DFT results

r²SCAN predicts that hexagonal La2O2S [P-3m1] (+0.8% (0001) biaxial strain) has a hole conductivity effective mass (directional harmonic mean) of 1.693 m0, a strain energy per atom of 1.321 meV atom⁻¹ and an average in-plane normal stress (+ tensile, − compressive) of 1.427 GPa. GGA-PBEsol gives Al4OsRu3 [Im-3m] a longitudinal sound speed in the polycrystalline material of 6.411 km/s, a S-wave velocity of the polycrystalline material of 3.547 km/s and a Debye temperature ΘD from the average sound velocity of 497.2 K. PET-MAD-S 1.6 (machine-learned potential) predicts that C4Ta3Zr [Pmmm] has a G_VRH of 148.0 GPa, an E_VRH of 369.6 GPa, a Poisson's ratio (Hill) of 0.249, a longitudinal sound speed in the polycrystalline material of 6.010 km/s, a S-wave velocity of the polycrystalline material of 3.475 km/s and a Debye temperature ΘD from the average sound velocity of 508.0 K. GGA-PBEsol gives C2GeMo [R3m] an average DOS within approximately ±0.2 eV of the Fermi level of 0.370 states/eV per atom, an average electron speed at the Fermi level of 3.310 10⁵ m/s, a G_VRH of 82.59 GPa, an E_VRH of 217.6 GPa, an elastic constant C11 of 339.2 GPa and an elastic constant C12 of 138.3 GPa. GGA-PBE predicts that AgTi [P4/nmm] (at the lattice parameters of TiCd) has an average DOS within approximately ±0.2 eV of the Fermi level of 0.827 states/eV per atom. GGA-PBEsol gives vacancy-ordered double perovskite Cl6Cs2Sn [Fm-3m] a bulk modulus K of 11 GPa. PBEsol on HSE06 bands + spin-orbit coupling predicts that zincblende SZn (+1.2% (001) biaxial strain) has a μn (directional avg., T = 300 K) of 448.7 cm²/(V s), an electron mobility (strain-plane average, 300 K) of 450.0 cm²/(V s), an electron mobility perpendicular to the strained plane at 300 K of 446.0 cm²/(V s), a hole mobility at 300 K averaged over x, y and z of 57.82 cm²/(V s), a μp (∥ strained plane, avg., 300 K) of 52.55 cm²/(V s) and a mobility of holes along the normal to the strained plane at T = 300 K of 68.34 cm²/(V s). Experimentally, unstrained SZn (cubic, F-43m) has a hole mobility of 0.001 m²/(V s), or 10 cm²/(V s) (298 K). Experimentally, unstrained SZn (zincblende, F-43m) has an electron mobility of 165 cm²/(V s) (300 K, intrinsic). GGA-PBEsol gives InN (under 10 GPa pressure) a G_VRH of 48.90 GPa, an E_VRH of 134.5 GPa, an elastic constant C11 of 252.6 GPa, an elastic constant C12 of 156.9 GPa, an elastic constant C13 of 136.8 GPa and an elastic constant C33 of 257.0 GPa. In experiments on InN (P63mc), the C11 is 225 GPa (film, grazing-incidence inelastic x-ray scattering), the C13 is 108 GPa (film, grazing-incidence inelastic x-ray scattering) and the C33 is 265 GPa (film, grazing-incidence inelastic x-ray scattering). In experiments on InN (P63mc) at ambient pressure, the C12 is 104 GPa (298 K). GGA-PBEsol predicts that fluorite-type Cl2Sr (under 1.5 GPa pressure) has a lowest zone-center optical phonon frequency (negative if imaginary) of 155.2 cm⁻¹, a Tr(κL)/3 at 300 K of 3.874 W/(m K) and a mean phonon thermal conductivity κph at 300 K, excluding phonon-isotope scattering of 3.913 W/(m K). In experiments on Cl2Sr (Fm-3m) at ambient pressure, the thermal conductivity is 2.3 W/(m K) (300 K). PBE+D4 predicts that AlN (+1% (10-10) biaxial strain) has a theoretical band gap of 4.17 eV. In experiments on unstrained AlN (adamantine, P63mc), the band gap is 6.2 eV (300 K). MACE-MPA-0 (machine-learned potential) gives Al2NiRh [P4/mmm] an elastic constant C44 of 112.4 GPa, a Poisson's ratio (Hill) of 0.318, a longitudinal sound speed in the polycrystalline material of 6.452 km/s, a S-wave velocity of the polycrystalline material of 3.336 km/s and a Debye temperature ΘD from the average sound velocity of 474.2 K. GGA-PBEsol predicts that rocksalt ClLi [Fm-3m] (remark: without LO-TO splitting) has a highest optical phonon frequency at Γ of 207 cm⁻¹. Measurements on ClLi (Fm-3m) find a highest zone-centre phonon of 201 cm⁻¹ (film, far-infrared transmission).